TiWB (space group Cmcm)
functional: r2SCAN
D_calc: 10.95 g/cm³
mean nearest-neighbour distance: 2.220 Å
lattice parameter a: 3.223 Å
cell length b: 14.75 Å
c-axis lattice parameter: 3.095 Å
average of the 6 shortest interatomic distances from the Ti site: 2.368 Å

Ti3Mo (space group Amm2)
functional: r2SCAN
D_calc: 5.974 g/cm³
mean nearest-neighbour distance: 2.646 Å
lattice parameter a: 8.750 Å
cell length b: 3.109 Å
c-axis lattice parameter: 4.896 Å
average of the 14 shortest interatomic distances from the Mo site: 2.923 Å

AlInGaBSb2As2 (space group Pm)
functional: r2SCAN
D_calc: 5.226 g/cm³
mean nearest-neighbour distance: 2.388 Å
lattice parameter a: 5.903 Å
cell length b: 4.077 Å
c-axis lattice parameter: 8.129 Å
conventional unit cell angle β: 90.07 °

Na2SICl3Br2 (space group Fmm2)
functional: r2SCAN
D_calc: 2.878 g/cm³
mean nearest-neighbour distance: 2.544 Å
lattice parameter a: 9.690 Å
cell length b: 10.07 Å
c-axis lattice parameter: 11.15 Å
average of the 12 shortest interatomic distances from the Na site: 3.646 Å

ZnScAlSSe3 (space group P1)
functional: r2SCAN
D_calc: 3.762 g/cm³
mean nearest-neighbour distance: 2.359 Å
lattice parameter a: 5.768 Å
cell length b: 5.834 Å
c-axis lattice parameter: 6.701 Å
average of the 4 shortest interatomic distances from the Al site: 2.359 Å

BaAgBiS3 (space group P21/m)
functional: r2SCAN
D_calc: 5.764 g/cm³
mean nearest-neighbour distance: 2.763 Å
lattice parameter a: 8.555 Å
cell length b: 4.174 Å
c-axis lattice parameter: 9.200 Å
conventional unit cell angle β: 105.1 °

Bi4PdRh (space group P2/m)
functional: r2SCAN
D_calc: 11.60 g/cm³
mean nearest-neighbour distance: 2.924 Å
average distance d_avg from Pd to the 8 nearest atoms: 2.927 Å
average distance d_avg from Rh to the 8 nearest atoms: 2.927 Å

cubic perovskite CaSnO3 (space group Pm-3m)
functional: HSE06
D_calc: 5.296 g/cm³
mean nearest-neighbour distance: 2.175 Å
lattice parameter a: 4.017 Å
average of the 12 shortest interatomic distances from the Ca site: 2.841 Å
expt.: a = 3.8 Å (diffraction); CaSnO3 (perovskite type, Pnma): density 5.572 g/cm³ (X-ray cell volume)